## Ag11CuSn4 in #38, +1.6% (001) biaxial strain
DFT-PBEsol results
density of electronic states g(E) within roughly 0.4 eV on either side of the Fermi level: 0.264 states/eV per atom
strain energy per atom: 2.970 meV atom⁻¹
average in-plane stress (tensile positive): 1.524 GPa

## MoSe2, sheet, +2.4% uniaxial strain in its plane, at right angles to a shortest lattice vector
HSE06@PBE results
calculated band gap: 1.80 eV

## Y2TaPO8 in #8, in the Ce2TaPO8 lattice
DFT (r2SCAN) results
calculated band gap: 3.04 eV

## Nd2Cr3Co in #63
DFT-PBE results
atomic volume: 18.7 Å3/atom

## SnCuPF in #123
WC results
ΔH_f: -0.65 eV atom⁻¹

## LaLuAl2O6 in #6
SevenNet-0+D3(BJ) (machine-learned potential) results
atomic volume: 12.1 Å3/atom

## In2GaAlP4 in P3m1
DFT-PBE results
calculated band gap: 0.67 eV
experiment: Al0.25Ga0.25In0.5P (alloy, F-43m): band gap = 2.25 eV (disordered alloy, at direct-indirect crossover composition)

## ZnCdBi4O12 in #6, +0.8% (100) biaxial strain
DFT-PBE results
atomic volume: 14.6 Å3/atom

## Ba2ZrTiO6 in #225
DFT-PBEsol results
length of lattice vector a: 8.154 angstrom
density: 6.246 g cm⁻³
average nearest-neighbour interatomic distance: 2.174 angstrom
shortest Ti–neighbor distance in the first coordination shell: 1.983 angstrom
maximum first-shell bond length around titanium: 1.983 angstrom

## Pb2SnSe2Te in #156, at 1.5 GPa
DFT-PBE results
length of lattice vector a: 4.391 angstrom
c-axis lattice parameter: 10.76 angstrom
density: 7.569 g cm⁻³
average nearest-neighbour interatomic distance: 3.068 angstrom
average distance from the Pb site to its 6 nearest neighbors: 3.118 angstrom

## LaAgPb5 in #123, +1.5% (001) biaxial strain
DFT-PBEsol results
density of electronic states g(E) within roughly 0.2 eV on either side of the Fermi level: 0.447 states/eV per atom
average in-plane stress (tensile positive): 0.573 GPa

## BaCd2P2 in #164
HSE06@PBE results
calculated band gap: 1.36 eV
experiment: band gap = 1.46 eV (powder, photoluminescence)

## bismuth chloride, 2D sheet, +2.4% equibiaxial in-plane strain
PET-OMat-S (machine-learned potential) results
strain energy per atom: 3.727 meV atom⁻¹
mean normal membrane stress (tension positive): 0.445 N/m

## WRu3O8 in #47
DFT (r2SCAN) results
ΔH_f: -1.44 eV atom⁻¹

## ThCr2Si2-type LaCo2P2, ferromagnetic (001) planes stacked antiferromagnetically
DFT (r2SCAN) results
remark: doubtful: it includes the strain energy of another functional's geometry
total energy with respect to the ferromagnetically initialised solution: 9.51 meV per Co atom

## gallium phosphide
GW (G0W0@PBEsol) results
calculated smallest direct gap: 2.726 eV
experiment: smallest direct gap = 2.78 eV (298 K, at zone centre)

## La4AgHgCu2Sb8 in #121, -3% axial strain in the [001] direction
DFT-PBE results
uniaxial tensile stress (negative in compression): -1.748 GPa

## ScZn2Se3F in P-6m2
DFT (r2SCAN) results
atomic volume: 17.6 Å3/atom

## B2 PdAl, +1% (110) biaxial strain
MEAM (force field) results
minimum optical phonon frequency ω_min at the Γ point (imaginary modes negative): 239.8 cm⁻¹

## gold dioxide in #227
rVV10 results
atomic volume: 16.9 Å3/atom

## LaGa2 in #191
DFT-PBEsol results
ΔH_f: -0.73 eV atom⁻¹
experiment: formation enthalpy = -208 kJ/mol, or -0.717 eV per atom (give or take 0.025, by direct synthesis calorimetry)

## TiTa2C2Si in #164
DFT-PBE results
density of electronic states g(E) within roughly 0.2 eV on either side of the Fermi level: 0.601 states/eV per atom

## VMnAl2B2 in #38, +2% (001) biaxial strain
PET-OMat-S (machine-learned potential) results
atomic volume: 10.8 Å3/atom

## MoTiS4 in #164, -1.5% (0001) biaxial strain
PBE+D3(BJ) results
atomic volume: 17.3 Å3/atom

## Al4PN3 in #215
hybrid DFT (HSE06) results
remark: doubtful: the step to a band edge, which was taken from another method's bands, may not hold here
calculated smallest direct gap: 0.626 eV

## Cu3Au-type NbIr3, at 7.5 GPa
DFT-PBEsol results
density of electronic states g(E) within roughly 0.2 eV on either side of the Fermi level: 0.371 states/eV per atom
mean magnitude of the group velocity on the Fermi surface: 6.424 10⁵ m/s
Voigt–Reuss–Hill shear modulus: 236.8 GPa
VRH Young's modulus: 588.7 GPa
elastic tensor component C11: 615.6 GPa
elastic tensor component C12: 264.9 GPa

## ordered Ta0.5Nb0.5N in #25
optB86b-vdW results
density of electronic states g(E) within roughly 0.2 eV on either side of the Fermi level: 0.061 states/eV per atom

## Li8PbO6 in R-3
PBE+D3 results
m_e*: 0.68 mₑ

## MnFe in #123
DFT-PBE results
remark: doubtful
atomic volume: 10.5 Å3/atom

## CuAu-I ordered In0.5Ga0.5As
DFT (r2SCAN) results
calculated smallest direct gap: 0.285 eV
experiment: In0.5Ga0.5As (alloy, F-43m): band gap = 0.75 eV

## ordered PbS0.25Se0.75 in #123
r²SCAN+rVV10 results
ΔH_f: -0.68 eV atom⁻¹

## BAl3As4 in #38, +1.5% (100) biaxial strain
DFT-PBEsol results
maximum first-shell bond length around boron: 2.266 angstrom
lattice strain Δd/d_0 of the (100) planes: -0.839 %